Calculated properties

Ni4Ru2WNbSi10 [C2]; GGA-PBEsol; volume 14.2 Å³ per atom
C24H56BiI9N4 [P-1], uniaxially strained by +1.5% along [010]; r²SCAN; volume 12.9 Å³ per atom [experiment: unstrained C24H56BiI9N4 (P-1): volume = 12.49 Å³/atom (290 K, diffraction)]